Formula	Symmetry	System	experimental value	Theory	Remark	Result
Hf3ReS8	P-6m2, #187	pressure: 1.5 GPa	-	DFT (PBE)	doubtful	density of states within about 0.4 eV of the Fermi level 0.284 states/eV per atom
CdGeFe2O5	P21/m	-	-	DFT (r2SCAN)	-	largest spin moment on one atom 3.680 μB
Mo2SSe2Te	P3m1, #156	-	-	DFT (LDA)	-	lowest optical phonon at the zone centre (negative if imaginary) 28.38 cm⁻¹
InGaN2	P3m1, #156	-1.2% uniaxial strain parallel to [0001]	-	DFT (PBEsol)	-	volume 13 Å³ per atom
L10 PtMn	-	biaxially strained by -0.5% in the (110) plane	unstrained PtMn (P4/mmm): band gap = 0 eV (metallic, no gap)	optB88-vdW	not the ground state	calculated band gap 0.0 eV
ZnGeN2 (zinc germanium nitride)	R3m, #160	keeping the ZnSiN2 lattice	-	PET-MAD-S 1.6 (machine-learned potential)	-	bulk modulus 253 GPa
Ga2ScInO6	R3, #146	biaxially strained by -2% in the (0001) plane	-	DFT (PBEsol)	-	volume 11 Å³ per atom
Hf6BiSb	P-6m2	-	-	SevenNet-l3i5 (machine-learned potential)	-	bulk modulus 112 GPa